First-principles data

- Al4Ir3Co2 (space group #47), UUD spin structure: DFT-LDA computed band gap 0.00 eV
- Sn2AgNi4Sb (space group #139), lattice parameters set to Ni4InSn2Sb values: HISS computed band gap 0.00 eV
- ScGe2SbTe5 (space group #156), +1% (0001) biaxial strain: evGW0@PBEsol computed band gap 0.66 eV
- K2NiF4-type MnRb2F4: HSE06 hybrid DFT computed band gap 3.98 eV
- Bi2LaO4Cl (space group #123): HSE06 hybrid DFT computed band gap 2.19 eV; vs observed: Bi2LaO4Cl (P21/c): band gap = 2.79 eV (powder, optical absorption edge)
- MgAl2Se4 (space group R-3m): DD-RSH-CAM computed band gap 2.56 eV
- Ni7PtMnFe3 (space group #47): HSE06 hybrid DFT computed band gap 0.00 eV
- zincblende HgTe: HSE06 hybrid DFT computed band gap 0.00 eV; vs observed: band gap = 0 eV (a semimetal, at an unstated temperature)